First-principles data

[SevenNet-0 (machine-learned potential)] Cd1 La1 P1 S1 (No. 166): C44 = 26.63 GPa, Poisson's ratio from the Hill-averaged bulk and shear moduli = 0.355, longitudinal wave velocity of the polycrystalline aggregate = 4.281 km/s, aggregate shear-wave velocity VS = 2.029 km/s, Debye temperature ΘD from the average sound velocity = 232.6 K
[PBEsol+DMFT] Ti2TaW6 (C2/m): max. long-lived d moment (PM state) = 0.128 Bohr magnetons, largest instantaneous d-electron local moment = 1.594 Bohr magnetons, effective mass enhancement = 1.060
[DFT (r2SCAN)] Ga1 Mg1 Ni1 O4 (No. 74) (remark: doubtful: two programs disagree under PBEsol): maximum site-projected spin moment = 0.907 Bohr magnetons
[DFT (r2SCAN)] Zr3NbGa2C2 (P-3m1): formation energy from the elements = -0.81 eV per atom
[DFT-PBEsol] C1 Ge3 Si4 (No. 156): atomic volume = 18.3 Å³ per atom
[DFT (r2SCAN)] Nb2 Ti3 V2 (No. 12): electronic density of states near the Fermi level (within about 0.2 eV) = 1.402 states/eV per atom
[HSE06+D3] beta-indium(II) selenide (No. 194), pressure: 2 GPa: calculated electronic band gap = 1.28 eV [measured: InSe (P63/mmc) at ambient pressure: band gap = 1.27 eV (300 K, optical absorption)]
[PET-MAD-S 1.6 (machine-learned potential)] C1 Pb1 Y3 (No. 221), +1.6% biaxial strain parallel to (110), zero out-of-plane strain: energy relative to the unstrained structure = 7.268 meV per atom, direction-averaged in-plane stress σip (positive for tension) = 2.997 GPa
[mBJ] CdZnTe2 (Pna21), -3.6% uniaxial strain along [001]: calculated electronic band gap = 2.03 eV
[SevenNet-0 (machine-learned potential)] K1 O3 Ru1 (No. 11) (remark: without LO-TO splitting): top zone-centre optical mode = 817 1/cm
[DFT (r2SCAN)] Br2 Cs1 Cu1 (No. 129): lowest zone-center optical phonon frequency (negative if imaginary) = -46.80 1/cm
[hybrid DFT (HSE06)] niobium(II) sulfide (No. 225) (remark: doubtful: it includes the strain energy of another functional's geometry): formation energy from the elements = -0.51 eV per atom